RbAuC2 (space group P4/mmm, no. 123) by HSE06+BSE (remark: doubtful: the k-mesh, or the interpolation on it, may be too coarse) → binding energy of the lowest Q = 0 exciton 0.723 eV
VZnGa2 (space group I-4m2, no. 119) by MS-PBEl → calculated E_gap 0.0 eV
WC-type tantalum carbide by rSCAN → N(E) within ~0.4 eV of EF 0.721 states/eV per atom
Zr2TaBi (space group P4/mmm) by PBEsol → N(E) within ~0.4 eV of EF 0.707 states/eV per atom
Sr2In2Sn3 (space group C2/m, no. 12) by rMS-RPBEl (remark: doubtful: it includes the strain energy of another functional's geometry) → ΔHf -0.4 eV/atom
Au2Zn3Cu3 (space group Pmmm, no. 47), 1 + 1 superlattice by PBEsol+D3(BJ) → calculated E_gap 0.0 eV
chalcopyrite magnesium silicon arsenide by r²SCAN → volume 23 Å3/atom
Ba2LiCuAs2 (space group Amm2, no. 38), 2 + 2 superlattice by LDA (remark: doubtful: the gap is so narrow that the bands may be inverted) → direction-averaged hole mass mh (harmonic mean) 0.341 m_0
MgCdSe2 (space group P4/mmm) by PET-OMAD-S (machine-learned potential) → ΔHf -0.9 eV/atom
NdYGa4Sb2 (space group P4/mmm, no. 123), 2 + 2 superlattice by PBEsol → net spin moment 0.4 μ_B/atom
Pb2Bi2S5, two-dimensional crystal, two layers, parallel, S over a deeper S by LDA → E_vac − E_CBM 5.5 eV
Ti6TaNb (space group P21/m, no. 11), 2 + 2 superlattice by PBEsol → ΔHf 0.1 eV/atom
IrRh2Al3 (space group P4/mmm) by PBEsol → calculated E_gap 0.0 eV
Ac2H2ClFI2 (space group R3m, no. 160), 2 + 2 superlattice by r2SCAN+D3(BJ) → volume 26 Å3/atom
cupric oxide (space group P42/mmc, no. 131) by r²SCAN → volume 11 Å3/atom [observed: CuO (C2/c): volume = 10.13 Å³/atom (diffraction)]
U2SOTe2 (space group P-4m2, no. 115), 1 + 1 superlattice by LDA → N(E) within ~0.4 eV of EF 1.952 states/eV per atom, spin polarisation near the Fermi level 88.36 %, maximum local spin moment 1.813 μ_B
lithium borocarbide (space group P63/mmc, no. 194) by r²SCAN → effective mass of electrons 0.20 m_0
Hf4Pd (space group I4/mmm, no. 139) by PBEsol → N(E) within ~0.4 eV of EF 1.015 states/eV per atom
TiCo2AsP (space group P-3m1), 2 + 2 superlattice by r²SCAN → volume 14 Å3/atom
wurtzite GaN (space group P63mc) by vdW-DF-cx → Debye temperature from elastic wave velocities 614.1 K [observed: Debye temperature = 600 K (wurtzite)]
zinc cyanamide (space group R-3m, no. 166) by PBEsol → VRH shear modulus G 32.86 GPa, polycrystalline Young's modulus (Hill) 90.55 GPa, elastic stiffness c11 157.3 GPa, elastic stiffness c12 70.97 GPa, elastic stiffness c13 86.56 GPa, elastic stiffness c33 412.6 GPa
KRbGd2Se2S2 (space group P2/m, no. 10), 1 + 1 superlattice by PBEsol → direction-averaged hole mass mh (harmonic mean) 0.413 m_0, VRH shear modulus G 25.02 GPa, polycrystalline Young's modulus (Hill) 62.28 GPa, highest phonon frequency at q = 0 for the cell used in the calculation 231.6 cm⁻¹, maximum local spin moment 6.931 μ_B, isotropic Poisson ratio (VRH) 0.244
HfV2MoN2 (space group Imm2) by r²SCAN → ΔHf -0.9 eV/atom
In2Se2TeS (space group Cm, no. 8), 1 + 1 superlattice by r²SCAN → calculated density 5.428 g/cm³, mean nearest-neighbor separation 2.559 Å, cell parameter a 14.30 Å, length of lattice vector b 3.959 Å, c-axis lattice parameter 6.017 Å, conventional unit cell angle β 100.6 deg